DFT results

Q: What does GGA-PBE give for NbMnP [Pnma] (under uniaxial strain of -3% in the [010] direction)?
A: The D(E) averaged from about 0.4 eV below to about 0.4 eV above EF is 0.758 states/eV per atom, the degree of spin polarisation around EF is -39.60 %, the maximum atom-resolved spin moment is 1.255 μB, the E(ε) − E(0) is 3.632 meV/atom and the uniaxial stress σ (positive in tension) is -3.217 GPa.
When unstrained NbMnP (Pnma) is measured, the ordered moment is 1.2 μB (for Mn).

Q: What does GGA-PBEsol give for Ru2GeSi [Pmn21] (+1% biaxial strain in the (001) plane)?
A: The longest Ru bond length in the first coordination shell is 2.531 Å and the lattice strain perpendicular to the (001) planes is -0.823 %.

Task: estimate the PBE0 result for YScN₂ [P4/mmm] (under uniaxial strain of -0.8% in the [110] direction) (remark: doubtful: the step to a band edge, which was taken from another method's bands, may not hold here).
Answer: calculated E_gap 1.67 eV

Task: estimate the r²SCAN result for VSSe [P-6m2] (at the lattice parameters of MoSSe).
Answer: calculated E_gap 0.00 eV

Task: estimate the r2SCANh result for SnO2 [P6222] (at 6 GPa).
Answer: calculated E_gap 3.06 eV
When SnO2 (tetragonal, P42/mnm) at ambient pressure is measured, the band gap is 3.6 eV.

Q: What does GGA-PBEsol give for ordered Sc₀.₆In₀.₄N [I4/mmm]?
A: The C33 is 333.0 GPa, the C44 is 139.1 GPa, the Poisson's ratio from the Hill-averaged bulk and shear moduli is 0.232, the longitudinal wave velocity of the polycrystalline aggregate is 7.775 km/s, the vt (polycrystal) is 4.594 km/s and the ΘD (elastic) is 666.2 K.

Task: estimate the MACE-MPA-0 (machine-learned potential) result for VMoN₂ [P3m1] (under biaxial strain of -0.5% in the (0001) plane).
Answer: cell volume per atom 9.4 A^3/atom

Task: estimate the GFN1-xTB (tight binding) result for ordered W₀.₅Mo₀.₅Se₁.₇₅Te₀.₂₅ [P3m1] (under biaxial strain of -4.5% in the (0001) plane).
Answer: E(ε) − E(0) 46.99 meV/atom and mean in-plane normal stress in the tension-positive convention -9.609 GPa

Task: estimate the DFT-LDA result for VTiCN [R3m] (under uniaxial strain of -0.5% in the [0001] direction).
Answer: mean transverse strain ε_trans 0.125 %

Q: What does GGA-PBE give for ordered PbS₀.₅Se₀.₅ [P3m1]?
A: The E_f is -0.47 eV atom⁻¹.

Task: estimate the GGA-PBE result for Sn₂GeSeTe₂ [P-3m1] (-1.5% (10-10) biaxial strain, out-of-plane dimension fixed).
Answer: E(ε) − E(0) 5.109 meV/atom and mean in-plane normal stress in the tension-positive convention -1.812 GPa

Q: What does optB88-vdW give for Cu₄AuAgSn₄ [Pm]?
A: The D(E) averaged from about 0.2 eV below to about 0.2 eV above EF is 0.352 states/eV per atom.

Task: estimate the GFN1-xTB (tight binding) result for body-centered cubic Ti.
Answer: cell volume per atom 17.7 A^3/atom
Experiment gives it a volume of 17.68 Å³/atom (298 K, diffraction).

Task: estimate the GGA-PBEsol result for CeRu₂Si₂ [I4/mmm] (under biaxial strain of -3% in the (100) plane).
Answer: net magnetic moment μ 0.00 μB/atom

Q: What does GGA-PBEsol give for Sr3Ru2O7 [I4/mmm]?
A: The D(E) averaged from about 0.4 eV below to about 0.4 eV above EF is 0.472 states/eV per atom and the degree of spin polarisation around EF is -14.61 %.

Q: What does MACE-MPA-0 (machine-learned potential) give for orthorhombic tridymite (SiO₂) [C222₁] (under uniaxial strain of -1% in the [100] direction)?
A: The cell volume per atom is 15.6 A^3/atom.
In the lab, unstrained SiO2 (C2221) shows a volume of 15.08 Å³/atom (diffraction).